[PET-MAD-S 1.6 (machine-learned potential)] Mg2CdZnO4 (P4/mmm) (remark: without LO-TO splitting): top zone-centre optical mode = 576 cm-1
[MACE-MPA-0 (machine-learned potential)] AlIn3Sb3As (Pm, No. 6), +3.6% strain along the [010] axis, no transverse cell relaxation: E(ε) − E(0) = 8.895 meV/atom, uniaxial stress (+ tensile, − compressive) = 2.363 GPa
[PBE] zinc blende GaAs: arithmetic mean of the Voigt and Reuss shear moduli = 40.43 GPa, E_VRH = 99.17 GPa, c11 = 98.74 GPa, c12 = 41.27 GPa, c44 = 50.82 GPa; vs experiment: shear modulus = 46.6 GPa, Young's modulus = 120 GPa (zincblende), C11 = 118.8 GPa (single crystal, 300 K), C12 = 53.8 GPa (zincblende, 300 K, recommended value), C44 = 59.4 GPa (zinc blende, 300 K)
[PBEsol] InGaN2 (P3m1), +2% biaxial strain in the (0001) plane: E(ε) − E(0) = 8.889 meV/atom, mean in-plane normal stress in the tension-positive convention = 5.598 GPa